compound & space group & system & method & remark & result & measured \\
\hline
Pt6CuSb & P4/mmm & P4/mmm order with 67% unlike pairs & r2SCAN+SOC & doubtful & density of states within about 0.4 eV of the Fermi level 0.696 states/eV per atom; energy relative to the Fm-3m order -7.564 meV/atom & - \\
niobium aluminum nitride Nb$_{3}$AlN$_{2}$ & P6$_{3}$/mmc & -2% biaxial strain in the (0001) plane & SCAN+rVV10 & - & density of states within about 0.4 eV of the Fermi level 0.604 states/eV per atom & - \\
Zr$_{6}$GeSb$_{2}$ & P-62c & - & r²SCAN & - & density of states within about 0.4 eV of the Fermi level 0.536 states/eV per atom & - \\
PdNi$_{3}$Au$_{3}$In$_{5}$ intermetallic & P3m1 & - & GGA-PBEsol & - & density of states within about 0.4 eV of the Fermi level 0.493 states/eV per atom & - \\
Zr2SeS & Ama2 & - & TM & - & density of states within about 0.4 eV of the Fermi level 0.591 states/eV per atom & - \\
MnN (manganese mononitride) & I4/mmm & - & GGA-PBEsol & - & density of states within about 0.4 eV of the Fermi level 0.540 states/eV per atom; shear modulus (Hill average) 128.2 GPa; Young's modulus (Hill average) 323.8 GPa; largest spin moment on one atom 2.922 μB; Poisson's ratio (Hill average) 0.263; longitudinal speed of sound in a polycrystal 7.706 km/s & MnN (theta-MnN, tetragonally distorted NaCl type, I4/mmm): ordered moment = 3.3 μB (for Mn, 300 K, neutron powder diffraction) \\
ordered Ta$_{3}$W$_{0.5}$Mo$_{0.5}$ & Pmmm & - & GGA-PBEsol & - & density of states within about 0.4 eV of the Fermi level 1.066 states/eV per atom; energy relative to the I4/mmm order -0.502 meV/atom & - \\
Mn$_{2}$Pd$_{4}$InSn intermetallic & R-3m & no spin & BEEF-vdW & - & density of states within about 0.4 eV of the Fermi level 1.983 states/eV per atom; energy relative to the ferromagnetic start 2138 meV per Mn atom & - \\
Ni$_{5}$Cu$_{3}$In$_{4}$ intermetallic & P3m1 & at 4 GPa & GGA-PBEsol & - & density of states within about 0.4 eV of the Fermi level 0.536 states/eV per atom & - \\
CoAuCuBi$_{3}$ intermetallic & P-3m1 & -1.6% biaxial strain in the (11-20) plane & r²SCAN & - & density of states within about 0.4 eV of the Fermi level 0.595 states/eV per atom; energy relative to the unstrained cell 4.297 meV/atom; mean in-plane stress, positive in tension -1.932 GPa & - \\
palladium silver copper sulfide PdAgCuS$_{4}$ & Imma & at 6 GPa & r²SCAN & doubtful: the average over energy may be far from the value at the Fermi level itself, and can even change the other way & density of states within about 0.4 eV of the Fermi level 0.413 states/eV per atom & - \\
ordered Cu$_{2}$Al$_{0.5}$In$_{0.5}$S$_{3}$ & Cm & -1% uniaxial strain along [001] & HISS & - & density of states within about 0.4 eV of the Fermi level 0.379 states/eV per atom; energy relative to the unstrained cell 0.422 meV/atom; uniaxial stress, positive in tension -0.682 GPa & - \\